Computed values

cubic zirconium dioxide by DFT-LDA (remark: doubtful: it includes the strain energy of another functional's geometry) -> formation energy -3.80 eV/atom; vs measured: ZrO2 (baddeleyite, P21/c): formation enthalpy = -258.2 kcal/mol
matlockite (PbFCl) in P4/nmm, at 6 GPa by PBE0 -> calculated direct band gap 5.386 eV; vs measured: PbFCl (P4/nmm) at ambient pressure: band gap = 5.2 eV (single crystal, reflection spectroscopy)
InB3N4 in Pmm2 by PBE+D3(BJ) -> ρ 3.820 g/cm^3, mean nearest-neighbour (NN) spacing 1.493 angstrom, lattice constant a 2.652 angstrom, b-axis length 6.056 angstrom, c-axis lattice parameter 5.503 angstrom, mean distance d_avg of the 3 nearest atoms from the In site 1.978 angstrom
TaSiC2 in R3m by rVV10 -> electronic density of states near the Fermi level (within about 0.2 eV) 0.386 states/eV per atom, mean Fermi velocity ⟨v_F⟩ 3.668 10⁵ m/s
KBe2BO3F2 in R-3c, No. 167 by GGA-PBEsol -> ρ 2.417 g/cm^3, mean nearest-neighbour (NN) spacing 1.593 angstrom, lattice constant a 4.424 angstrom, c-axis lattice parameter 37.44 angstrom, shortest Be–X distance (X any atom) 1.526 angstrom; vs measured: a = 4.42, c = 37.487 Å (291 K, diffraction); KBe2BO3F2 (R32): density = 2.41 g/cm³ (single crystal)
Hf3Ge3N8 in R3 by PET-MAD-S 1.6 (machine-learned potential) -> lowest optical phonon frequency at Γ (imaginary shown as negative) 65.09 cm-1
ordered NiSi0.75Ge0.25 in Pm, No. 6 by GGA-PBE -> volume 12.6 Å³/atom
GaS (gallium(II) sulfide), 2D sheet by revTPSS (remark: doubtful) -> orientationally averaged effective hole mass (harmonic average) 3.175 m_e
Zr2CH in R-3m by GGA-PBEsol -> electronic density of states near the Fermi level (within about 0.2 eV) 0.489 states/eV per atom, mean Fermi velocity ⟨v_F⟩ 4.287 10⁵ m/s
high quartz (silica) by r2SCAN+rVV10 -> effective mass of electrons 0.52 m_e; vs measured: SiO2 (amorphous): electron mass = 0.5 m_e (film, tunnelling effective mass, thermally grown thin oxide, Fowler-Nordheim tunnelling)
Ga3AlIn2N6 in P31m, No. 157 by TPSS -> effective mass of electrons 0.13 m_e
GeHf5N8 in F-43m by MACE-MPA-0 (machine-learned potential) (remark: without LO-TO splitting) -> highest optical phonon frequency at Γ 780 cm-1
CuSbS2 (copper antimony disulfide) in Pnma, No. 62, [001] axis strained uniaxially by -0.5% by RPBE -> volume 22.2 Å³/atom; vs measured: unstrained CuSbS2 (Pnma): volume = 20.70 Å³/atom (diffraction)
Ti (titanium) in Fm-3m, No. 225 by GGA-PBE -> volume 17.5 Å³/atom; vs measured: Ti (P63/mmc): volume = 17.64 Å³/atom (diffraction)
CrTaS4 in Cmmm, No. 65, [010] axis strained uniaxially by -0.75% by GGA-PBEsol -> lattice constant a 7.994 angstrom, b-axis length 8.096 angstrom, c-axis lattice parameter 3.396 angstrom, ρ 5.457 g/cm^3, mean nearest-neighbour (NN) spacing 2.332 angstrom, shortest Cr nearest-neighbour distance 2.297 angstrom
Li3AuO3 in P4_2/mnm, No. 136, at the lattice parameters of Li3CuO3 by GGA-PBE -> mean nearest-neighbour (NN) spacing 1.900 angstrom, mean distance d_avg of the 4 nearest atoms from the Au site 2.017 angstrom
ordered Cd0.5Zn0.5Te in P3m1, No. 156 by bond-order (force field) -> volume 30.7 Å³/atom
ordered PtS0.75Se1.25 in P3m1, No. 156, P3m1 configuration, 38% heteroatomic pairs by DFT-LDA (remark: doubtful: it includes the strain energy of another functional's geometry) -> formation energy -0.43 eV/atom
TiIrGe2 in Pmn2_1, No. 31 by GGA-PBEsol -> ρ 10.10 g/cm^3, mean nearest-neighbour (NN) spacing 2.508 angstrom, lattice constant a 3.717 angstrom, b-axis length 5.590 angstrom, c-axis lattice parameter 6.095 angstrom, mean distance d_avg of the 6 nearest atoms from the Ir site 2.585 angstrom
KLaCr2O6 in P4/mmm by MACE-MPA-0 (machine-learned potential) -> second-order elastic constant C44 76.20 GPa
NaAuF4 in I4/mcm, -1% biaxial strain in the (110) plane by GGA-PBE -> lattice constant a 5.796 angstrom, c-axis lattice parameter 10.59 angstrom, ρ 5.529 g/cm^3, mean nearest-neighbour (NN) spacing 2.051 angstrom, shortest Na nearest-neighbour distance 2.488 angstrom, maximum distance from Na to its first-shell neighbors 2.506 angstrom; vs measured: unstrained NaAuF4 (KBrF4 type, I4/mcm): a = 5.64, c = 10.49 Å (X-ray powder diffraction), density = 5.88 g/cm³ (powder, X-ray density)
TlSbPBr in R3m, No. 160 by PET-OMAD-S (machine-learned potential) -> volume 27.5 Å³/atom
TiTa2Nb5C4 in P3m1, No. 156 by SevenNet-l3i5 (machine-learned potential) -> second-order elastic constant C44 61.26 GPa, Poisson's ratio ν_H in the Hill approximation 0.327, longitudinal wave speed c_L in a polycrystal 5.829 km s⁻¹, transverse sound velocity v_t of the polycrystalline aggregate 2.958 km s⁻¹, Debye temperature Θ_D from the average sound velocity 408.2 K
InGaAlN3 in Cm, No. 8, +3% biaxial strain in (001), no Poisson relaxation by HSE06@PBE -> calculated E_gap 2.05 eV